We ran DFT (r2SCAN) on Ca2CoRhO6 (P-1) and found that its magnetic moment is 0.20 μB/atom. When NASICON-type MnTi4(PO4)6 is calculated with r2SCAN+U, the magnetic moment is 0.14 μB/atom. We ran DFT (r2SCAN) on NbCoRuPt (Pmmm) and found that its magnetic moment is 0.00 μB/atom. When NaCrP2Se6 (C2) is calculated with r2SCAN+rVV10, the magnetic moment is 0.30 μB/atom. We ran DFT (r2SCAN) on Cr2GaC (P63/mmc) and found that its magnetic moment is 0.00 μB/atom. We ran DFT (r2SCAN) on BiNi2SnO6 (R3) and found that its magnetic moment is 0.00 μB/atom. We ran r2SCAN+U on hulsite (Fe3O2(BO3)) and found that its magnetic moment is 0.00 μB/atom. When Ca6AuN (C2/m) is calculated with r2SCAN+rVV10, the magnetic moment is 0.07 μB/atom. When Ba2EuReO6 (Fm-3m) is calculated with DFT (r2SCAN), the magnetic moment is 0.80 μB/atom. When monoclinic FeGe is calculated with DFT (r2SCAN), the magnetic moment is 1.14 μB/atom. Measurements on FeGe (P213) find a net moment of 0.5 μB/atom (on a bulk sample). We ran r2SCAN+rVV10 on Ag2PbIrBr8 (P2/m) and found that its magnetic moment is 0.03 μB/atom. We ran r2SCAN+U on orthorhombic VO(SO4) and found that its magnetic moment is 0.00 μB/atom.